Q: What does r2SCAN+rVV10 give for MnP-type platinum monogermanide?
A: The cell volume per atom is 16 Å³/atom.
In experiments on PtGe (Pnma), the volume is 16.14 Å³/atom (diffraction).